DFT results

Ge1 Hf1 O7 Sc2 [#36] was studied in SevenNet-l3i5+D3(BJ) (machine-learned potential) (remark: without LO-TO splitting), where its highest Γ-point phonon frequency equals 796 cm^-1.
Tl2LiInCl6 [P-3m1] (at 2 GPa) was studied in GGA-PBE, where its change in cell volume equals -12.57 %.
Within r2SCAN meta-GGA, ordered Ge₀.₇₅Si₁.₂₅C [#6] (ε_biax = +0.8% in the (100) plane) is found to have a density of electronic states g(E) within roughly 0.4 eV on either side of the Fermi level of 0.156 states/eV per atom and a mean in-plane normal stress in the tension-positive convention of 1.658 GPa.
Within GGA-PBEsol, YLuO3 [P3m1] (-3% biaxial strain in the (0001) plane, other dimensions held) is found to have a calculated lowest direct bandgap of 4.308 eV.
Pb1 S1 Se1 Sn1 [#160] was studied in GGA-PBEsol, where its crystal density equals 5.415 g/cc, its average nearest-neighbor distance equals 2.712 Å, its lattice parameter a equals 3.886 Å, its lattice parameter c equals 30.73 Å and its ⟨dNN⟩ (Sn site, 4-fold coordination) equals 2.881 Å.
In the lab, BaZr0.5Ti0.5O3 (alloy, Pm-3m) shows a band gap of 3.3 eV (diffuse reflectance). Within HSE06 hybrid DFT, ordered BaZr₀.₅Ti₀.₅O₃ [#225] is found to have a calculated bandgap of 3.75 eV.
Experiment gives unstrained HfS2 (P-3m1) a band gap of 2.02 eV (300 K, transmittance and thermoreflectance). 1T-hafnium disulfide (applied [1-100]–[0001] shear of +3.38%) was studied in PBE0, where its calculated bandgap equals 2.46 eV.
Within LDA (VWN), Co2PdPtCu4 [P4mm] is found to have a calculated bandgap of 0.00 eV.